First-principles data

BEEF-vdW gives a neutral Br vacancy in RbBrCl2 (space group P63/mmc) (32-atom cell) a cell spin magnetic moment of 0.966 Bohr magnetons and a highest spin moment of any atom of 0.198 Bohr magnetons.

r2SCAN gives a zinc atom occupying a copper lattice site in PtPd6Cu (space group P4/mmm) (1 in 4) a lattice parameter a of 3.874 Å, a cell length c of 7.785 Å, a ⟨d⟩ from the doped site to its 12 NNs of 2.722 Å and a relative change in mean atomic volume of 0.298 %.

r2SCAN predicts that Nb4Rh (space group R-3m) has a lattice parameter a of 4.606 Å, a cell length c of 13.92 Å, a density ρ of 9.245 g/cm3, a mean nearest-neighbour (NN) spacing of 2.768 Å and a minimum atomic pair distance r_min of 2.756 Å.

HSE06 predicts that Pd2AuSi4 (space group R-3m) has a density of states within about 0.2 eV of the Fermi energy of 0.248 states/eV per atom.

r2SCAN predicts that Li substituting for Sn in Sn6SiO8 (space group I-4m2) (1 in 12) (remark: doubtful) has a cell spin magnetic moment of 0.470 Bohr magnetons and a highest spin moment of any atom of 0.031 Bohr magnetons.

rMS-RPBEl gives MnCu3O4 (space group Fmmm) a net magnetization of 0.65 μB/atom.

As measured, ZnGeN2 (Pna21) has a band gap of 3.2 eV (powder, diffuse reflectance at room temperature). DD-RSH-CAM gives orthorhombic zinc germanium nitride a theoretical widest band gap in the vicinity of the Fermi level of 3.850 eV and a theoretical ε(lowest unoccupied) − ε(highest occupied) of 3.850 eV.

r2SCAN gives the (100) face of Ni5Ga2Sb (space group I4/mmm) (9.3 Å film) a mean nearest-neighbour (NN) spacing of 2.433 Å, a geometric slab thickness excluding atomic radii of 7.956 Å and a minimum atomic pair distance r_min of 2.333 Å.

HSE06 gives Ag2Zn4AlGaO8 (space group Amm2) a theoretical band gap of 1.74 eV.

r2SCAN+rVV10 gives Zr2RuOsFe2Sn2 (space group P-42m) (remark: doubtful: the gap is so narrow that the bands may be crossed or inverted) a theoretical band gap of 0.13 eV.

DSH gives Ba2Pb2HfZr3O12 (space group P-4m2) a theoretical band gap of 5.10 eV.

r2SCAN gives CdPbP2 (space group I-42d) a formation energy of 0.02 eV atom⁻¹.

MACE-MPA-0 (machine-learned potential) gives SrZn2Al5 (space group Immm) a lowest optical phonon frequency at Γ (imaginary shown as negative) of 74.15 cm⁻¹.

PBEsol predicts that the (111) face of AuCu3-type YTl3 (space group Pm-3m) (5.4 Å film) has a work function φ of 3.62 eV.

r2SCAN+D3(BJ) gives KNa2AsI6 (space group R3) a theoretical widest band gap in the vicinity of the Fermi level of 2.829 eV and a theoretical ε(lowest unoccupied) − ε(highest occupied) of 2.829 eV.

PBEsol gives the (100) face of Zr2Sn (space group I4/mmm) (9.3 Å film) a work function φ of 3.90 eV.

PBEsol gives a phosphorus atom occupying a selenium lattice site (site 1 of 6) in CdZn5Se6 (space group Cm) (1 in 18) a ΔE_sub of 1.84 eV.

PET-OMAD-S (machine-learned potential) gives the (101) surface of Sr2SbBr (space group I41/amd) (11.6 Å film) a specific surface energy of 0.36 J m-2.

r2SCAN predicts that a neutral vacant bromine site in actinium oxybromide (AcOBr) (space group P4/nmm) (24-atom cell, from the pure elements) has a ΔEf of 4.41 eV.

HSE06 predicts that a neutral Ti-on-Al antisite (site 1 of 7) in Ti5Al11 (space group P4mm) (32-atom cell) has a density of states within about 0.4 eV of the Fermi energy of 0.345 states/eV per atom.

r2SCAN predicts that a neutral vacant ruthenium site in RuRh3Al4 (space group Pmmm) (32-atom cell) has an average outward displacement of the defect's nearest neighbors of -0.043 Å and a maximum host-atom displacement of 0.057 Å.

HSE06 predicts that a (001)-oriented film of CsNaZnS2 (about 8 Å thick (on the ordered crystal's own axes), with O for the outermost S) has a theoretical band gap of 3.07 eV.

r2SCAN gives the (11-20) face of Sb4Te3 (space group R-3m) (4.3 Å film) a theoretical band gap of 0.00 eV.

HISS gives the (11-20) face of OsTlO3 (space group R-3) (8.2 Å film) an electron affinity χ of 4.72 eV.

HSE06 predicts that the (010) face of Cd3O2S (space group Cc) (17.0 Å film) has a theoretical Eg^dir of 1.497 eV.

BEEF-vdW gives the (110) face of TiNb4Mo5 (space group P4/mmm) (9.0 Å film) a work function φ of 4.61 eV.

r2SCAN gives the (11-20) face of RuCo3Cu (space group R3m) (3.8 Å film) (remark: doubtful: it includes the strain energy of another functional's geometry) a specific surface energy of 2.38 J m-2.

HSE06 predicts that a platinum atom occupying an iridium lattice site in La2Ir3Ga (space group R-3m) (1 in 12) has a density of states within about 0.4 eV of the Fermi energy of 0.392 states/eV per atom.

r2SCAN+SOC gives the (001) surface of TaRh (space group P2/m) (11.3 Å film) a work function φ of 4.49 eV.

HSEsol gives the (11-20) face of SrIrNiZn (space group R3m) (4.2 Å film) (remark: doubtful: it includes the strain energy of another functional's geometry) a specific surface energy of 1.34 J m-2.

Experiment gives Ni3Co (Fm-3m) a saturation moment per atom of 0.9 μB (extrapolated to 0 K and infinite field, magnetic induction). PBEsol predicts that Ni3Co (space group P63/mmc) has a net magnetization of 0.91 μB/atom.

DD-r2SCANH predicts that a ruthenium atom occupying a rhenium lattice site in Cs3ReO4 (space group Imm2) (1 in 4) has a theoretical widest band gap in the vicinity of the Fermi level of 3.748 eV, a theoretical ε(lowest unoccupied) − ε(highest occupied) of 3.748 eV, a cell spin magnetic moment of 1 Bohr magnetons and a highest spin moment of any atom of 0.567 Bohr magnetons.